Bi4O7 in P-1, no. 2 / r²SCAN / shear modulus: 41.1 GPa / Young's modulus: 105 GPa / Poisson ratio: 0.28 / density: 9.15 g/cm³ / hydrostatic bulk modulus: 75.6 GPa / universal anisotropy index: 0.76; vs lab value: bulk modulus 101 GPa (synchrotron powder XRD in a diamond anvil cell)
Mn3FeO8 in P63mc, no. 186 / r2SCAN+U / mean Bader basin volume (Mn): 6.7 Å³ / mean Bader basin volume (Fe): 7.1 Å³ / mean Bader basin volume (O): 12.0 Å³
TiCrFeAl in F-43m, no. 216 / r²SCAN / elastic constant (C11): 262 GPa / elastic constant (C12): 83.5 GPa / elastic constant (C44): 126 GPa
CaZn3Ga2 in Immm, no. 71 / r²SCAN / resistivity times mean free path along worst axis: 25.3 ×10⁻¹⁶ Ω m²
NaNp2Cl8 in C2/m, no. 12 / r2SCAN+U / energy above hull: 48 meV/atom / density: 3.97 g/cm³
BaMn3As3 in P63/m, no. 176 / r²SCAN / plasma frequency: 0.80 eV / rms Fermi velocity: 2.01 ×10⁵ m/s / resistivity times mean free path: 188 ×10⁻¹⁶ Ω m² / lowest plasma frequency: 0.52 eV / highest plasma frequency: 1.18 eV / resistivity times mean free path along best axis: 86.9 ×10⁻¹⁶ Ω m²
C10H14Br2Ru in P-1 / r2SCAN+rVV10 / mean Bader basin volume (Ru): 15.1 Å³ / mean Bader basin volume (C): 9.1 Å³ / mean Bader basin volume (H): 6.6 Å³ / mean Bader basin volume (Br): 35.5 Å³
La3SbS6 in Cmc21 / r2SCAN+rVV10 shifted to the HSE06 gap / calculated onset above band gap: 0.24 eV / onset of direct absorption at 10 per μm: 2.34 eV / direct absorption at 589 nm: 0.00 per μm / efficiency of an ideal solar cell 0.5 μm thick by direct absorption: 16.0 %
Cu9O2(SeO3)4Cl6 in P1, no. 1 / r2SCAN+U / electrons per atom (filled shells, Cu 3d): 9.2 / band centre from the valence band top (filled shells, Cu 3d): -3.41 eV / electrons per atom (filled shells, Se 4p): 2.1 / band centre from the valence band top (filled shells, Se 4p): -5.26 eV / electrons per atom (filled shells, Cl 3p): 5.6 / band centre from the valence band top (filled shells, Cl 3p): -1.65 eV
RbNbH2Cl8 in P-1, no. 2 / r2SCAN+rVV10 / calculated least direct gap: 2.63 eV
SrCa2F in Fd-3m, no. 227 / r2SCAN+rVV10 (remark: metallic, and in good metals electrons carry most of the heat) / bulk over shear modulus: 1.73 / longitudinal sound speed: 4.64 km/s / transverse sound speed: 2.65 km/s / mean sound speed: 2.95 km/s / Debye temperature: 265 K / minimum lattice thermal conductivity: 0.50 W/(m K)
Ba2Pt4Sn3Ge in P-4m2, no. 115 / r²SCAN / colour CIELAB (L*): 82 / colour CIELAB (a*): 1 / colour CIELAB (b*): 16 / colour CIELAB (C*): 16
CaLaGa3O7 in Cmm2 / r²SCAN / electrons per atom (filled shells, Ga 4p): 0.8 / band centre from the valence band top (filled shells, Ga 4p): -2.87 eV / electrons per atom (filled shells, O 2p): 5.0 / band centre from the valence band top (filled shells, O 2p): -1.69 eV
Ni2CrV3(PO4)6 in P1, no. 1 / r2SCAN+U / mean Bader charge (Ni): 1.46 e / mean Bader charge (Cr): 2.02 e / mean Bader charge (V): 2.24 e / mean Bader charge (P): 3.91 e / mean Bader charge (O): -1.46 e
CsLi4NbO5 in P-1 / r²SCAN / energy above hull: 0.0 meV/atom / cohesive energy: 4.91 eV/atom / density: 4.06 g/cm³
Sc3Hf2Sb3 in P63/mcm, no. 193 / r²SCAN / nearest neighbours (Sc–Sb): 2.86 Å / nearest neighbours (Hf–Hf): 2.89 Å